r²SCAN+rVV10 run on SnBiS in C2/m, at 3 GPa finished: cell volume per atom = 27.8 A^3/atom
r²SCAN+D3(BJ) run on SeO3 in P-421c, No. 114, at 4 GPa finished: cell volume per atom = 12.7 A^3/atom [experimental value: SeO3 (P-421c) at ambient pressure: volume 15.32 Å³/atom (diffraction)]